DFT results

rhombohedral BaAu₂Si in R3m
functional: r2SCAN+rVV10
volume per atom: 24.7 Å^3/atom

trigonal Pb₄Zn₄S₇Se in P3m1
functional: MACE-MPA-0 (machine-learned potential)
volume per atom: 27.6 Å^3/atom

PbHg3S3Te in R3m
functional: MACE-MPA-0 (machine-learned potential)
volume per atom: 31.1 Å^3/atom

MnPd5Si in P4/mmm, +3.6% biaxial strain in the (001) plane
functional: LDA
volume per atom: 14.6 Å^3/atom

trigonal Nb₄CoPtAl₆ in P3̄m1
functional: PBEsol
volume per atom: 14.9 Å^3/atom

rhombohedral Ti₃O in R32, P = 6 GPa
functional: PBEsol
volume per atom: 12.8 Å^3/atom
measured: Ti3O (P-31c) at ambient pressure: volume = 13.72 Å³/atom (diffraction)

orthorhombic NiFeSb₂O₈ in Cmmm
functional: PBEsol
volume per atom: 10.5 Å^3/atom

D0a MoNi₃, under biaxial strain of +1.6% in the (001) plane
functional: r2SCAN
volume per atom: 11.8 Å^3/atom
measured: unstrained MoNi3 (Pmmn): volume = 11.90 Å³/atom (diffraction)